corundum-type Ta$_2$Mg$_4$O$_9$; RPBE; lattice parameter along the a axis 5.255 Å; c lattice constant 14.316 Å [experimental value: a = 5.161, c = 14.043 Å]
rock-salt LiBr in Fm-3m; r2SCAN+rVV10; lattice parameter along the a axis 5.438 Å [experimental value: a = 5.5 Å (rock-salt, powder X-ray diffraction)]